Computed values

At the RPBE level, TaNbMo2 (Cmm2) shows an average DOS within approximately ±0.2 eV of the Fermi level of 0.642 states/eV per atom and an avg. Fermi velocity vF of 6.138 10⁵ m/s.
According to DFT (PBEsol), NaPd10Y (P6/mmm) (+1.6% uniaxial strain along [0001]) has a computed band gap of 0.00 eV.
In the lab, FePt3 (disordered, Fm-3m) at ambient pressure shows a saturation moment per atom of 1 μB (disordered by plastic deformation, 24.9 at.% Fe). At the PW91 level, FePt3 (P4/mmm) (at 1.5 GPa) shows a magnetic moment per atom of 0.00 μ_B/atom.
In experiments on BO3V (R-3c), the net moment is 0.362 μB/atom (from static magnetisation). According to DFT (PBE), calcite-type BO3V (spins alternating (0001) planes) has a magnetic moment per atom of 0.00 μ_B/atom.